Simulation summary

1. MoCoPt6 (P4/mmm): MACE-MPA-0 (machine-learned potential) (remark: not the ground state) θD from elastic constants 314.7 K
2. NiSi (P4/mmm): DFT (PBEsol) θD from elastic constants 307.3 K; vs expt.: NiSi (Pnma): Debye temperature 497 K (single crystal, calorimetric, T^3 term of the low-temperature specific heat)
3. W2Au (C2/m): DFT (PBEsol) θD from elastic constants 270.2 K
4. Hf2MoCd (P4/mmm), on the lattice of Hf2MoIn: DFT (PBEsol) θD from elastic constants 247.1 K
5. Pd3Cu3Sn2 (Pmmm), on the lattice of Ni3Cu3Sn2: r2SCAN meta-GGA θD from elastic constants 342.2 K
6. Ga5AlSb4As2 (Cm): PET-OMat-S (machine-learned potential) θD from elastic constants 269.4 K
7. K2LiAs (Cmcm): r2SCAN meta-GGA θD from elastic constants 228.9 K
8. CsLuTe2 (P6_3/mmc): DFT (PBEsol) θD from elastic constants 167.4 K
9. TiTa (Pmmn): r2SCAN meta-GGA θD from elastic constants 263.7 K
10. In3AlAs2Sb2 (Pmm2): PET-MAD-S 1.6 (machine-learned potential) θD from elastic constants 231.8 K
11. PuBi (Fm-3m): DFT-LDA θD from elastic constants 165.2 K
12. In3Ga4Sb6As (Cm): PET-OMat-S (machine-learned potential) θD from elastic constants 219.1 K
13. CaSF (C2/m): HSE06 hybrid DFT θD from elastic constants 318.5 K
14. Ti4WCo (Cmmm): DFT (PBEsol) θD from elastic constants 344.4 K
15. Pd3Cu3Ga2 (Pmmm): DFT (PBEsol) θD from elastic constants 350.0 K
16. Cd3Be2STe4 (Cm): DFT (PBEsol) θD from elastic constants 219.1 K
17. CdSb2 (Pa-3): PET-MAD-S 1.6 (machine-learned potential) θD from elastic constants 91.61 K
18. Sn3Ge7Si2 (Cm): PET-OMat-S (machine-learned potential) θD from elastic constants 293.1 K
19. InGa3AsSb3 (Amm2): DFT (PBEsol) θD from elastic constants 244.8 K
20. LaZrNbO6 (P-31c), on the lattice of LaTiNbO6: r2SCAN meta-GGA θD from elastic constants 429.5 K
21. TaV2Cr4Mo (Pmmm): HSE06 hybrid DFT θD from elastic constants 345.4 K
22. Cs2YScSe4 (P-3m1): r2SCAN meta-GGA θD from elastic constants 234.9 K
23. LaZnSi (P-6m2): r2SCAN meta-GGA θD from elastic constants 381.2 K
24. K2TeO4 (I4/mmm): DFT (PBEsol) θD from elastic constants 419.0 K